Simulation summary

Within r2SCAN with HSE06 band edges, V on Mg's site in MgSO4 (Pnma) is found to have a (-1/0) level relative to the valence band maximum of 7.57 eV and a (-1/0) level's depth below the conduction band minimum of 0.27 eV.
Ba₂SnS₃F₂ (Pnma, no. 62) was studied in r²SCAN, where its electron polaron mass equals 1.9 m_e.
Sr3BO5 (I4/mcm) was studied in HSE06, where its largest magnitude of the magnetisation integrated over one O-centred atomic sphere equals 0.30 μ_B.
Within r2SCAN with HSE06 band edges, niobium substituting for hafnium in Ag₂HfF₆ (P6̄2m, no. 189) (remark: further charges may be stable) is found to have a (0/+1) level's depth below the conduction band minimum of 1.10 eV.
C₁₈H₁₄Te (C2/c, no. 15) was studied in r2SCAN+rVV10, where its average C Bader charge equals -0.07 e and its average H Bader charge equals 0.03 e.
SrGaGeH (P3m1) (at 600 K) was studied in r²SCAN, where its heat-capacity-weighted anharmonic phonon linewidth as a percentage of frequency equals 3.9.
Within r²SCAN, Ca₆Pd₃Pt (P2₁/m, no. 11) is found to have an electric field gradient Vzz at Pt of -18.2 ×10²¹ V/m² and a (Vxx − Vyy)/Vzz at the Pt site of 0.75.
CaAu₂Zn₁₀ (Fmmm, no. 69) was studied in r²SCAN, where its modulus of the gold nuclear quadrupole coupling e²Qq/h equals 184 MHz and its Au NQR frequency ν_NQR (highest line) equals 92.2 MHz.
Electrons in tetragonal K2SnCl6 (P4/mnc) was studied in r2SCAN + spin-orbit coupling, where its Seebeck coefficient (1e+21 cm⁻³ doping, 900 K) equals -58 μV/K.
Within HSE06, the fluorine self-interstitial in TbSF (P4/nmm, no. 129) (remark: 4f levels left out) is found to have a (-1/+1) level relative to the valence band maximum of 1.52 eV and a (-1/+1) level's depth below the conduction band minimum of 0.66 eV.
Within r2SCAN + spin-orbit coupling, MnNiRhGe (I-4m2) is found to have a magnetocrystalline anisotropy K of 0.25 MJ/m³, an anisotropy energy E_ani of 0.079 meV per magnetic atom, a magnetic anisotropy field HK of 0.63 T, a κ (magnetic hardness) of 0.56 and an upper bound on (BH)_max of 195 kJ/m³.
C₂₂H₁₀Cl₄N₂ (P1̄, no. 2) was studied in r2SCAN+rVV10 shifted to the HSE06 gap, where its α at 589 nm (direct transitions only) equals 6.8 per μm.
Within a dielectric-dependent hybrid + spin-orbit coupling, La₀.₅Y₀.₅Ga₀.₅Lu₀.₅O₃/LaAl₀.₅Sc₀.₅O₃, (001) orientation, at the in-plane lattice constant of Ca₀.₅Pb₀.₅Sn₀.₅Ti₀.₅O₃ (remark: the hole barrier from the first layer into the second missed its lab check) is found to have a valence-band edge of La₀.₅Y₀.₅Ga₀.₅Lu₀.₅O₃ above that of LaAl₀.₅Sc₀.₅O₃ of 0.081 eV.
Within r2SCAN + spin-orbit coupling, V₇Al (Cmmm, no. 65) is found to have a magnetocrystalline anisotropy K of 0.022 MJ/m³ and an anisotropy energy E_ani of 0.0074 meV per magnetic atom.
VMn₃Ga₂C₂ (P3m1, no. 156) was studied in r2SCAN + spin-orbit coupling, where its V orbital moment for magnetization along the c axis equals 0.013 μ_B and its local orbital moment on V for spin quantisation along the a axis equals 0.010 μ_B.
SrBiPtO₆ (P312, no. 149) was studied in HSE06, where its largest magnitude of the magnetisation integrated over one Pt-centred atomic sphere equals 0.39 μ_B and its largest magnitude of the magnetisation integrated over one O-centred atomic sphere equals 0.23 μ_B.
ML SnS supported on Ti(0001) was studied in r2SCAN+rVV10 (remark: the sheet didn't stay whole), where its vertical separation dz at the interface equals 1.727 Å.
RbTlFe₂I₈ (C2/m, no. 12) was studied in r2SCAN+U+rVV10, where its me* at 7° from [101̄] equals 14 m_e, its conduction-band effective mass along b equals 14 m_e and its electron mass 21° off the ab-plane normal equals 17 m_e.
Ce₂H₄Se (R3̄m, no. 166) was studied in r²SCAN, where its bulk modulus equals 72 GPa.
The 197Au Mössbauer spectrum of PdAuSn₂ (P3̄m1, no. 164) was studied in r²SCAN, where its Au quadrupole splitting equals -1.91 mm/s, its electric field gradient Vzz at Au equals -18.0 ×10²¹ V/m² and its (Vxx − Vyy)/Vzz at the Au site equals 0.00.
Sr₂FeO₃Br (P4/nmm, no. 129) was studied in r²SCAN, where its minimum magnon velocity v_min equals 0.18 km s⁻¹.
Within r2SCAN+rVV10, Cs₆Br₅ (C2/m, no. 12) is found to have a density of states effective mass for electrons of 2.2 m_e, an effective density of states for electrons at T = 300 K of 8.4e+19 cm⁻³, an energy of the next same-spin conduction band above the lowest conduction band of 0.49 eV, a mh* of 2.7 m_e, a density-of-states mass md* for holes of 2.5 m_e and an effective density of states in the valence band at 300 K of 9.8e+19 cm⁻³.
Within r2SCAN + spin-orbit coupling, W₂CoPt (I4/mmm, no. 139) is found to have a magnetocrystalline anisotropy K of -12.0 MJ/m³ and an anisotropy energy E_ani of -4.3 meV per magnetic atom.
skutterudite rhodium triantimonide was studied in revTPSS, where its formation energy equals -0.38 eV per atom. In experiments on it, the formation enthalpy is -135.2 kJ/mol, or -0.3503 eV/atom (powder, high-temperature direct synthesis calorimetry).